Computed values

Formula  Space group  Case  observed  Theory  Result
Hf2Zr6ON  P4/mmm  P4/mmm order with 67% unlike pairs  -  r²SCAN  density 8.276 g/cm³; mean distance to the nearest neighbour 2.448 Å
Na2LiRhH6  P-3m1  -  -  PBEsol  density 2.362 g/cm³; mean distance to the nearest neighbour 1.840 Å; lattice constant a 5.158 Å; mean distance from the Rh site to its 6 nearest neighbours 1.661 Å
TiTaCr2C4  R-3m  -  -  PBEsol  density 8.498 g/cm³; mean distance to the nearest neighbour 2.079 Å; lattice constant a 2.994 Å; lattice constant c 28.75 Å; mean distance from the Ti site to its 6 nearest neighbours 2.129 Å
K2BrI  P4/mmm  -  -  PBEsol  density 3.024 g/cm³; mean distance to the nearest neighbour 3.395 Å; lattice constant a 4.801 Å; lattice constant c 6.789 Å; mean distance from the K site to its 6 nearest neighbours 3.395 Å
ScNi  Pm-3m  -  a = 3.171 Å (polycrystal, X-ray diffraction)  r²SCAN  density 5.505 g/cm³; mean distance to the nearest neighbour 2.728 Å; lattice constant a 3.150 Å; mean distance from the Ni site to its 8 nearest neighbours 2.728 Å
WPdSi  Pnma  -  -  PBEsol  density 12.50 g/cm³; mean distance to the nearest neighbour 2.409 Å; lattice constant a 6.081 Å; lattice constant b 3.814 Å; lattice constant c 7.291 Å; mean distance from the W site to its 15 nearest neighbours 2.896 Å
CuVO3  Im-3  -3% biaxial strain in the (001) plane  -  r²SCAN  density 5.974 g/cm³; mean distance to the nearest neighbour 1.908 Å; shortest distance from V to its first shell of neighbours 1.855 Å; longest distance from V to its first shell of neighbours 1.929 Å; strain normal to the (001) plane 2.317 %
ScPdSn2  P4/nmm  -  -  PBEsol  density 7.906 g/cm³; mean distance to the nearest neighbour 2.857 Å; lattice constant a 4.284 Å; lattice constant c 8.901 Å; mean distance from the Sc site to its 12 nearest neighbours 3.078 Å
GaBr2I  C2/m  -  -  HSE06+D3  density 4.689 g/cm³; mean distance to the nearest neighbour 2.598 Å; lattice constant a 6.496 Å; lattice constant b 11.75 Å; lattice constant c 6.855 Å; β of the conventional cell 105.2 °
ordered In0.5Ga0.5Se  Imma  -  -  r²SCAN  density 6.142 g/cm³; mean distance to the nearest neighbour 2.839 Å; lattice constant a 8.063 Å; lattice constant b 11.41 Å; lattice constant c 8.050 Å
LuInTe3  Cmc2_1  -  -  r²SCAN+D3(BJ)  density 6.381 g/cm³; mean distance to the nearest neighbour 2.828 Å; lattice constant a 4.368 Å; lattice constant b 22.31 Å; lattice constant c 7.185 Å; mean distance from the Te site to its first shell of neighbours 2.941 Å
BaAl2ZrO6  P4/mmm  -  -  r²SCAN  density 6.008 g/cm³; mean distance to the nearest neighbour 1.998 Å; lattice constant a 3.744 Å; lattice constant c 7.462 Å; mean distance from the Zr site to its 12 nearest neighbours 2.519 Å
Ti2Rh2Co2ZnAl  Pmmm  -  -  r²SCAN  density 8.169 g/cm³; mean distance to the nearest neighbour 2.557 Å
SiSb3  R-3m  -  -  r²SCAN  density 5.690 g/cm³; mean distance to the nearest neighbour 2.658 Å; lattice constant a 8.232 Å; lattice constant c 11.74 Å; mean distance from the Si site to its 6 nearest neighbours 3.099 Å
RuCu3Co5  I-4m2  -  -  r²SCAN  density 7.893 g/cm³; mean distance to the nearest neighbour 2.394 Å; lattice constant a 3.337 Å; lattice constant c 22.15 Å; mean distance from the Co site to its first shell of neighbours 2.575 Å
Sr2BiI  P4/mmm  P2/m-type order, 67% pairs of dissimilar atoms  -  r²SCAN  density 5.345 g/cm³; mean distance to the nearest neighbour 3.342 Å
HfTiIr2Co2Ga2  P-4m2  -  -  PBEsol  density 13.01 g/cm³; mean distance to the nearest neighbour 2.602 Å; lattice constant a 4.265 Å; lattice constant c 6.089 Å; mean distance from the Ti site to its 8 nearest neighbours 2.584 Å
C4H10F4PbS2  P2_1/c  -  -  HSE06+D3  density 2.931 g/cm³; mean distance to the nearest neighbour 1.388 Å; lattice constant a 7.239 Å; lattice constant b 11.64 Å; lattice constant c 12.25 Å; β of the conventional cell 117.2 °
Li2Lu2Pd2PbSi  R3m  -  -  r²SCAN  density 9.688 g/cm³; mean distance to the nearest neighbour 2.718 Å; lattice constant a 4.611 Å; lattice constant c 22.68 Å; mean distance from the Pb site to its 8 nearest neighbours 2.878 Å
Ta3PbC  Cmcm  -  -  r²SCAN  density 14.86 g/cm³; mean distance to the nearest neighbour 2.314 Å; lattice constant a 3.268 Å; lattice constant b 12.64 Å; lattice constant c 8.243 Å; mean distance from the Pb site to its 8 nearest neighbours 3.001 Å
BiI2  C2/m  -  -  rev-vdW-DF2  density 6.234 g/cm³; mean distance to the nearest neighbour 3.108 Å; lattice constant a 14.90 Å; lattice constant b 4.366 Å; lattice constant c 10.42 Å; β of the conventional cell 133.3 °
LaYPt4Ni6  Immm  opposite spins on successive (010) layers  -  PBEsol  density 12.24 g/cm³; mean distance to the nearest neighbour 2.585 Å
IrSe2  R-3m  -  -  r²SCAN+D3(BJ)  density 9.190 g/cm³; mean distance to the nearest neighbour 2.487 Å; lattice constant a 3.638 Å; lattice constant c 16.56 Å; mean distance from the Se site to its 3 nearest neighbours 2.487 Å
double perovskite Ba2ZnMoO6  -  -  a = 8.103 Å  HSE06  density 6.648 g/cm³; mean distance to the nearest neighbour 2.125 Å; lattice constant a 8.100 Å; mean distance from the Zn site to its 6 nearest neighbours 2.139 Å
Mn2IrCo2PdAl2  P4mm  -  -  PBEsol  density 9.509 g/cm³; mean distance to the nearest neighbour 2.527 Å
BaFeCoP2O8  R3  -  -  r²SCAN  density 4.665 g/cm³; mean distance to the nearest neighbour 1.722 Å; lattice constant a 4.796 Å; lattice constant c 23.69 Å; mean distance from the Co site to its 6 nearest neighbours 2.105 Å
Ag4PbBi  F-43m  -  -  r²SCAN  density 10.81 g/cm³; mean distance to the nearest neighbour 3.007 Å; lattice constant a 8.046 Å; mean distance from the Pb site to its 16 nearest neighbours 3.372 Å
Ru3PtPdNi7  Pmmm  -  -  PBEsol  density 11.78 g/cm³; mean distance to the nearest neighbour 2.507 Å; lattice constant a 3.654 Å; lattice constant b 3.654 Å; lattice constant c 10.72 Å; mean distance from the Ru site to its 12 nearest neighbours 2.566 Å
MgLa2CoCu  P4/mmm  -  -  r²SCAN  density 5.426 g/cm³; mean distance to the nearest neighbour 2.724 Å; lattice constant a 5.138 Å; lattice constant c 4.923 Å; mean distance from the Cu site to its 12 nearest neighbours 3.583 Å
Li2AuSb  F-43m  uniaxially strained by +0.75% along [110]  -  PBEsol  density 7.999 g/cm³; mean distance to the nearest neighbour 2.815 Å; shortest distance from Au to its first shell of neighbours 2.815 Å; longest distance from Au to its first shell of neighbours 2.826 Å; mean transverse strain -0.269 %
KSnP  P6_3mc  -  -  r²SCAN  density 3.531 g/cm³; mean distance to the nearest neighbour 2.831 Å; lattice constant a 4.007 Å; lattice constant c 12.77 Å; mean distance from the P site to its 3 nearest neighbours 2.635 Å
Hf4Fe3Pt  Pmmm  -  -  PBEsol  density 14.24 g/cm³; mean distance to the nearest neighbour 2.684 Å; lattice constant a 3.174 Å; lattice constant b 4.486 Å; lattice constant c 8.818 Å; mean distance from the Pt site to its 14 nearest neighbours 2.940 Å